Formula	Space group	Case	Theory	Remark	net magnetic moment μ [μB/atom]	expt.
cubic SrMoF6	Fm-3m	-	PBEsol	-	0.25	-
monoclinic Mn4Co8Al2SnSi	C2/m	-	PBEsol	-	1.13	-
CrPd4	-	(001) film, about 8 Å thick, with Ta for the outermost Cr	TM	-	0.39	-
tetragonal Mn2Zr2CGe2 (100)	I4/mmm	9.5 Å film	PBEsol	-	0.38	-
tetragonal Co2Ni (001)	I4_1/amd	15.5 Å film	r²SCAN	-	1.46	-
hexagonal YbFe2	P6_3/mmc	-	r²SCAN	4f moments left out	1.45	-
monoclinic Pt2Co4NiIr3Al10	Cm	-	r²SCAN	-	0.23	-
rhombohedral TlAgMnSnBr6	R3	-	r²SCAN	-	0.50	-
tetragonal CoNi2Cu2Al5	P4mm	-	LDA	-	0.03	-
BaTiNiAs2	I-4m2	(100) surface, 8.0 Å film	HSE06	-	0.10	-
CoPt	R3m	(11-20) surface, 5.3 Å film	PBEsol	-	1.08	-
CoPd2	C2/m	(100) surface, 14.5 Å film	r²SCAN	-	0.91	-
tetragonal Ti3VFe4 (110)	P4/mmm	6.1 Å film	r²SCAN	doubtful	0.27	-
orthorhombic Co5CuAl6 (010)	Cmmm	18.2 Å film	r²SCAN	doubtful: the run may have ended in a false, metastable or unconverged electronic or spin state	0.21	-
trigonal FeCo3Pd2 (11-20)	P3m1	7.8 Å film	HSE06	-	1.63	-
orthorhombic PrNiGe2	Cmcm	-	PBEsol	-	0.52	saturation moment per atom = 0.6375 μB (along b, 5 K, SQUID magnetometry at 5 T along the easy b axis)